NiPdF₈ [No. 5] was studied in r2SCAN+rVV10, where its average volume per atom equals 11.2 A^3/atom. Within r2SCAN, Cu₂₉Se₁₆ [No. 6] is found to have an average volume per atom of 17.0 A^3/atom. Within r2SCAN, Nd₃Y₃Mg₂₃ [No. 160] is found to have an average volume per atom of 25.3 A^3/atom. Within r2SCAN+rVV10, Zr₃Be₄Bi₂ [No. 164] is found to have an average volume per atom of 18.4 A^3/atom. Within PBEsol, Ac₃MgIr [No. 63] is found to have an average volume per atom of 35.9 A^3/atom. Hf3Pt [Pm-3n] was studied in r2SCAN, where its average volume per atom equals 19.5 A^3/atom. Experiment gives MgAlBO4 (Pnma) a volume of 8.66 Å³/atom (diffraction). sinhalite (MgAlBO₄) was studied in r2SCAN+rVV10, where its average volume per atom equals 8.6 A^3/atom. Within r2SCAN, Cr8Mn4Si23 [C2] is found to have an average volume per atom of 11.6 A^3/atom. Sc₅Te₄Se₄ [No. 160] was studied in r2SCAN+rVV10, where its average volume per atom equals 26.8 A^3/atom. TiV₂O₄ [No. 227] was studied in HSE06, where its average volume per atom equals 10.9 A^3/atom. Within HSE06, MgRh2Ge2 [P-3m1] is found to have an average volume per atom of 15.9 A^3/atom. In the lab, Ag3O (P-31m) shows a volume of 15.16 Å³/atom (diffraction). Within r2SCAN, Ag₃O [No. 162] is found to have an average volume per atom of 15.2 A^3/atom. Within r2SCAN, Cd₂Zn₃Se₃S₂ [No. 4] is found to have an average volume per atom of 23.7 A^3/atom. Experimentally, NbN (Fm-3m) has a volume of 10.52 Å³/atom (diffraction). NbN [No. 189] was studied in PBEsol, where its average volume per atom equals 11.2 A^3/atom. Ti5Nb3B8C4 [R3m] (no spin) was studied in r2SCAN, where its average volume per atom equals 9.5 A^3/atom. Within r2SCAN+rVV10, Sr₃AlN₃ [No. 14] is found to have an average volume per atom of 16.8 A^3/atom.